Crystal  Space group  System  Theory  Result  lab value
O₆PbRh₃  Cmcm  -  r2SCAN  magnetic moment 0.00 μB per atom  -
Bi₅O₃₆PbPtSc₅Sr₁₂  P1  -  r2SCANh  calculated energy gap 1.97 eV  -
F₆VZn₂(101)  P4₂/mnm  slab: large  the study of adsorption in HSE06+D4 (starting from r2SCAN's structures)  ΔE_ads of H (HSE06-D4) 0.39 eV  -
face-centered cubic silver  -  -  r2SCAN  ρ 10.36 g/cc; decomposition energy ΔEd (compound minus competing phases) 2 meV/atom; atomization energy per atom 2.87 eV/atom; density of states at the Fermi level 0.26 per eV per atom  density 10.5 g/cm³ (pure), cohesive energy 284.9 kJ/mol
Nb5Te4  I4/m  -  r2SCAN  volume per atom 22.2 Å³/atom  volume 21.63 Å³/atom (diffraction)
τ-B₆Ni₂₁Ta₂(311)  -  spin-unpolarized  r2SCAN  γ_surf 2.75 J m-2  -
Ga₃Ni(0001)  P-3m1  spin-unpolarized  r2SCAN  γ_surf 1.23 J m-2  -
Cu₃LiPt₅  Pmmm  -  r2SCAN  G-modulus 64 GPa; modulus of elasticity 174 GPa  -
Ca₃Mn₃O₈Sn  R-3m  -  HSE06  magnetic moment 0.00 μB per atom  -
Cd₃Ti(0001)  P6₃/mmc  -  learned potential, on a structure that it relaxed and DFT didn't  ΔE_H* (MLFF energy and relaxation, not DFT-relaxed) 0.25 eV; adsorption energy of OH predicted by a machine-learned interatomic potential on its own optimized structure, with no DFT optimization -0.24 eV; adsorption energy difference (H minus OH) from a machine-learning interatomic potential at its own optimized geometry without DFT reoptimization 0.49 eV  -
NiRhBi4  P21/c  (100) surface, no spin  r2SCAN+rVV10  γ_surf 0.85 J m-2  -
AlRu₂Sc  Fm-3m  -  r2SCAN  B0 180 GPa  -